Mg4Se3Te in P3m1 by PET-MAD-S 1.6 (machine-learned potential) -> cell volume per atom 28.1 A^3/atom
Ce2SnPbO6 in R3 by MACE-MPA-0+D3(BJ) (machine-learned potential) -> cell volume per atom 16.6 A^3/atom
NiSi in Pmmn, under uniaxial strain of -2.25% in the [100] direction by r2SCAN -> cell volume per atom 11.2 A^3/atom [experiment: unstrained NiSi (Pnma): volume 12.09 Å³/atom (diffraction)]
AlFe2V in Fm-3m by PBE -> cell volume per atom 11.7 A^3/atom
Cd2Sn2MgS5 in Imm2, -0.8% biaxial strain parallel to (010) by PBEsol -> cell volume per atom 20.7 A^3/atom
ordered In0.75Ga0.25As in Cm by PBE -> cell volume per atom 28.1 A^3/atom
ordered InSe0.75S0.25 in P-6m2 by PBE+D3(BJ) -> cell volume per atom 28.4 A^3/atom
NbFeO2Se2 in P2/m, nonmagnetic calculation by rev-vdW-DF2 -> cell volume per atom 15.6 A^3/atom